Calculated properties

Crystal	Space group	System	Method	Remark	Result	experimental value
Ce1 Na1 P2 Se6	P21/c	-	optB86b-vdW	-	average volume per atom 25 Å3/atom	volume 25.52 Å³/atom (293 K, diffraction)
macedonite (PbTiO3)	-	geometry optimized with r2SCAN	an optimally tuned hybrid with spin-orbit coupling	-	calculated band gap 3.2 eV	-
hexagonal TaB2	-	-	SCAN	-	longitudinal sound velocity 6.86 km s⁻¹; shear wave velocity 4.00 km s⁻¹; Debye temperature 632 K	Debye temperature 452 K (calorimetric, low temperature, acoustic modes only convention, low-temperature heat capacity)
Ge1 K4 P4 S12	C2/c	-	rev-vdW-DF2	-	length of lattice vector a 11.965 Å; lattice parameter b 7.763 Å; lattice parameter c 23.266 Å; ∠(a, c) 99.60 °	-
O3 Sc1 Sm1	Pnma	-	B3LYP	4f levels left out	calculated direct gap E_g^dir 6.45 eV	O3 Sc1 Sm1 (Pnma): band gap 5.55 eV (film, ellipsometry)
spinel Fe2GeO4	-	-	HSEsol	-	average volume per atom 10 Å3/atom	volume 10.63 Å³/atom (diffraction)
hexagonal TiB2	-	-	BEEF-vdW	-	G (polycrystalline average) 259 GPa; aggregate Young's modulus 580 GPa; isotropic Poisson's ratio 0.122; stiffness matrix element C11 652 GPa; stiffness matrix element C12 67.9 GPa; stiffness matrix element C13 108 GPa	shear modulus 263 GPa (isotropic average), Young's modulus 550 GPa (ceramic, hot-pressed), Poisson's ratio 0.11 (298 K), C11 671 GPa (hexagonal), C12 56.5 GPa (single crystal, 300 K, rectangular parallelepiped resonance), C13 93 GPa (single crystal, dynamic resonance)
B2 TmCd	-	-	HSEsol	-	stiffness matrix element C33 92.3 GPa; stiffness matrix element C44 57.1 GPa; stiffness matrix element C66 57.1 GPa	-